Simulation summary

When NdAg5As2 [P4/nmm] is calculated with r2SCAN, the enthalpy of formation is -0.4 eV per atom.

When orthorhombic MnMgS2 [#17] is calculated with HSE06, the theoretical E_g is 3.2 eV.

When TiCoSn [F-43m] is calculated with r2SCAN, the atomic volume is 17 A^3/atom. Measurements on TiCoSn (F-43m) find a volume of 18.08 Å³/atom (diffraction).

We ran r2SCANh on Mg2SnP2Te [P1] and found that its enthalpy of formation is -0.6 eV per atom.

When ThTiO4 [I41/a] is calculated with HSE06, the theoretical E_g^dir is 5.62 eV, the theoretical density is 7.33 g/cc and the energy above the convex hull of competing phases is 23 meV per atom.

We ran r2SCAN on hexagonal GaInZn2O5 [#194] and found that its elastic shear modulus is 55 GPa and its Young's modulus of elasticity is 150 GPa.

When griceite (lithium fluoride) is calculated with AFQMC on the volume (with the RPA's size correction and r2SCAN+rVV10's curve), the AFQMC atomic volume is 8.02 A^3/atom and the auxiliary-field QMC bulk modulus B is 77 GPa. When it is measured, the volume is 8.17 Å³/atom (diffraction) and the bulk modulus is 67.1 GPa.

When orthorhombic BaAg2GeSe4 [#23] is calculated with PBE, the enthalpy of formation is -0.7 eV per atom.

When Li4ScCoSn2 [R3m] is calculated with r2SCAN, the B_0 is 46 GPa.

When tetragonal TiYGe [#139] is calculated with r2SCAN, the theoretical E_g is 0.0 eV.

When tetragonal CuBr (cuprous bromide) [#87] is calculated with r2SCAN+D4, the net magnetization is 0.0 Bohr magnetons per atom.

We ran PBE on α-IrV [#65] and found that its enthalpy of formation is -0.5 eV per atom.

When cubic PtSr [#227] is calculated with r2SCAN, the atomic volume is 23 A^3/atom.

When rhombohedral Tl2PbSe2O8 [#166] is calculated with r2SCAN+rVV10, the atomic volume is 16 A^3/atom.

We ran r2SCAN+rVV10 on orthorhombic SnBaAg2S4 [#23] and found that its net magnetization is 0.0 Bohr magnetons per atom.

When monoclinic Cu3OCl4 [#13] is calculated with rev-vdW-DF2, the theoretical density is 3.19 g/cc.

When pyrochlore Mn2Tm2O7 is calculated with r2SCAN+U, the atomic volume is 11 A^3/atom.

We ran HSE06 on trigonal Pt2NaSe3 [#164] and found that its theoretical E_g is 1.3 eV.

We ran HSE06 on hexagonal PtLi2 [#191] and found that its enthalpy of formation is -0.6 eV per atom.

When Cu2WSe4 [I-42m] is calculated with r2SCAN+rVV10, the theoretical E_g^dir is 1.59 eV.

We ran r2SCAN on orthorhombic Co3MnB4 [#25] and found that its net magnetization is 0.0 Bohr magnetons per atom. In experiments on Co0.75Mn0.25B (alloy, Pnma), the saturation moment per atom is 0.2646 μB (VSM).

We ran PBE on cubic ArC6 [#229] and found that its elastic shear modulus is 364 GPa and its Young's modulus of elasticity is 777 GPa.

When GdRh3B2 [P6/mmm] is calculated with r2SCAN, the maximum magnetic moment on an individual atom is 7.18 μB, the μ_0M is 1.08 T, the Fermi-level spin polarization magnitude is 8 % and the E(lowest non-FM order) − E(FM) is 15 meV per magnetic atom. When it is measured, the saturation moment per atom is 1.283 μB.

We ran HSEsol on NaZnSb [P-6m2] and found that its theoretical E_g is 0.5 eV.

When hexagonal BeYB2 [#194] is calculated with r2SCAN, the theoretical density is 4.10 g/cc, the cohesive energy of the solid is 5.23 eV per atom and the total DOS at the Fermi energy is 0.303 per eV per atom.

We ran LDA on EuIrGaSn [Cmc21] and found that its net magnetization is 1.7 Bohr magnetons per atom.

When tetragonal VRa11O13 [#123] is calculated with r2SCAN+U, the maximum magnetic moment on an individual atom is 0.79 μB, the μ_0M is 0.00 T and the E(lowest non-FM order) − E(FM) is -48 meV per magnetic atom.

When Li2MgGe [P63mc] is calculated with HSE06, the net magnetization is 0.0 Bohr magnetons per atom.

When rhombohedral HfMnO3 [#161] is calculated with r2SCAN+U, the theoretical E_g^dir is 3.71 eV.

We ran PBE on orthorhombic Gd3BaO4N [#36] and found that its theoretical density is 7.68 g/cc, its energy above the convex hull of competing phases is 29 meV per atom and its cohesive energy of the solid is 6.22 eV per atom.

We ran HSE06 on rhombohedral Ir2Sn3Te3 [#148] and found that its theoretical E_g is 0.6 eV.

When KLa2NbO6 [C2/m] is calculated with HSE06, the theoretical E_g^dir is 5.31 eV, the theoretical density is 5.33 g/cc and the energy above the convex hull of competing phases is -27 meV per atom.